DFT results

InGa3N4 (space group Cm) by phonons at Γ and the response to a field (r²SCAN) → low-frequency dielectric constant used as input to AMSET 10.9, effective polar optical phonon energy 83 meV
MgCu4P2 (space group R-3m) by r²SCAN → spin polarization of the current (negative for minority spin) 0.00 %, smallest principal value of the plasma frequency tensor 2.99 eV, ωp (maximum over directions) 3.18 eV, bulk resistivity times mean free path, ρ0λ 31.4 10⁻¹⁶ Ω m², ρλ along the best axis 29.6 10⁻¹⁶ Ω m², highest ρλ among the transport axes 35.5 10⁻¹⁶ Ω m²
Pb3ZnO4 (space group P2_13, No. 198) by HSE06 → computed smallest valence-to-conduction band separation at the same k-point 3.05 eV, computed energy gap including spin-orbit interaction 2.96 eV, theoretical density 7.07 g/cm3, energy relative to the most stable decomposition products 109 meV per atom
PdScO2 (space group R-3m, No. 166) by GGA-PBEsol → theoretical density 5.95 g/cm3, energy relative to the most stable decomposition products 141 meV per atom, D(EF) 0.14 per eV per atom
La2NiRuO6 (space group P2_1/c, No. 14) by r²SCAN → shear modulus 53 GPa, E-modulus 143 GPa
CuScS2(101) surface (space group Pnma, No. 62) by r²SCAN → specific surface energy 0.56 J m⁻²
FeGeO3 (space group P-1, No. 2), temperature: 300 by r²SCAN+U → four-phonon scattering fraction for heat-carrying modes at 300 K from the Boltzmann transport equation with r2SCAN+U 5.7 %, mean free path at which the normalized cumulative κph reaches 0.5 at 300 K in r²SCAN+U BTE calculations 27.8 nm
TlInGaI3 (space group P21/m) by HSE06 → computed E_gap 2.01 eV
2H delafossite CuCrO2, temperature: 300, grain: 1000 by Boltzmann equation in r²SCAN+U (remark: without scattering by spins) → directionally averaged κL at 300 K (BTE, r2SCAN+U) 69.20 W/(m K), minimum over directions of the lattice thermal conductivity κl at 300 K from Boltzmann transport using r2SCAN with a Hubbard U correction 63.89 W/(m K), κL,max/κL,min at 300 K from the r²SCAN+U phonon BTE 1.25, mean LTC in 1000 nm grains at 300 K from Boltzmann transport calculations using r2SCAN with a Hubbard U correction 50.24 W/(m K) [measured: CuCrO2 (R-3m): thermal conductivity 5.5 W/(m K) (polycrystal, 300 K)]
PbSi2O6 (space group P-31m, No. 162) by G0W0@r²SCAN → computed Eg,dir − Eg (G0W0, no excitonic effects) 0.19 eV
Pt2AlO2(01-11) surface (space group P-3m1, No. 164) by r²SCAN → E_vac − EF 5.09 eV
La2YTa3O12 (space group C2/c, No. 15) by r²SCAN → E_form -3.52 eV atom⁻¹
CeHf7O16 (space group P2, No. 3), temperature: 300 by Boltzmann equation in PET-OMat, on a structure that the potential relaxed and DFT didn't → mean lattice thermal conductivity κL at 300 K (BTE, machine learning potential) 5.87 W/(m K), lattice thermal conductivity along the most conductive direction at 300 K from the Boltzmann transport equation with a machine-learned potential 6.63 W/(m K), min. principal κL (300 K, BTE, MLIP) 4.59 W/(m K), anisotropy factor κ_lat(max)/κ_lat(min) at T = 300 K from the BTE with MLIP force constants 1.44, orientation-averaged phonon thermal conductivity at 300 K excluding phonon-isotope scattering (BTE with MLIP force constants) 5.89 W/(m K), average phonon linewidth-to-frequency ratio at 300 K from the Boltzmann transport equation with a machine-learned interatomic potential 1.84 %
Os2IrB6 (space group Pmmn, No. 59) by r²SCAN → volume per atom 9.2 Å³/atom
NiPtS2Cl2 (space group P2/m) by HSE06 → computed E_gap 1.60 eV
Zr3O2 (space group Amm2) by GGA-PBEsol → magnetization M 0.00 Bohr magnetons per atom